Simulation summary

According to WC, rhombohedral intermetallic Pt2Au3 (R-3m) (at 8 GPa) has a N(E) within ~0.2 eV of EF of 0.446 states/eV per atom.
At the PET-OMat-S+D3(BJ) (machine-learned potential) level, rhombohedral hafnium tin platinum selenide (HfSnPtSe6) (R3) (at 4 GPa) shows a mean atomic volume of 22 Å3/atom.
At the DFT (r2SCAN) level, hexagonal intermetallic CaAuBi (P63/mmc) shows a mean atomic volume of 27 Å3/atom. In the lab, CaAuBi (F-43m) shows a volume of 26.80 Å³/atom (diffraction).
At the DFT (LDA) level, CoPdS2 (P-6m2) shows a formation energy per atom of -0.4 eV per atom.
According to hybrid DFT (HSE06), rhombohedral aluminum indium selenide (AlInSe2) (R3m) has a computed lowest direct bandgap of 1.713 eV.
At the MACE-MPA-0 (machine-learned potential) level, orthorhombic iridium boride (IrB) (Cmcm) ((010) plane strained biaxially by +1.5%) shows a mean atomic volume of 11 Å3/atom.
At the DFT (r2SCAN) level, orthorhombic intermetallic TaMoCo5Pt (Amm2) (remark: doubtful) shows a mean atomic volume of 12 Å3/atom.
According to hybrid DFT (HSE06), trigonal intermetallic CaYPd2Sn2 (P-3m1) has a computed Eg of 0.0 eV.
According to B1WC, Ag2AlFeCl6I2 (P1) (spins ferromagnetic) has a maximum local spin moment of 3.853 μB.
According to PET-OMat-S+D3(BJ) (machine-learned potential), trigonal Ga3Se2S (P3m1) (at 3 GPa) has a mean atomic volume of 22 Å3/atom.
According to PET-OMat-S (machine-learned potential), La2Pt3Ag3 (Amm2) (+3.6% biaxial strain in the (001) plane) has a mean atomic volume of 22 Å3/atom.
At the PBEsol+DMFT level, Cr3FeCo4 (I4/mmm) shows a largest persistent d-electron local moment in the paramagnet of 0.838 μB, a largest instantaneous d-shell moment m_inst of 2.040 μB and a quasiparticle mass enhancement 1/Z of 1.620.
According to hybrid DFT (HSE06), PbGe2Si5 (Pmm2) has a computed lowest direct bandgap of 0.721 eV.
According to HSEsol, triclinic cobalt palladium selenide (Co2PdSe4) (P-1) (C2/m-ordered) has a computed Eg of 0.0 eV.
At the r2SCAN+D3(BJ) level, monoclinic AsPTe3 (C2/m) shows a modulus of rigidity (Hill average) of 22.84 GPa, a Young's modulus (Voigt–Reuss–Hill average) of 56.45 GPa and a ν (Hill average) of 0.236.
According to PET-OMat-S (machine-learned potential), RuCoCuAl (P4mm) (+2.25% shear strain between [001] and [110]) has a strain energy Es of 2.552 meV per atom and a shear stress component of 2.938 GPa.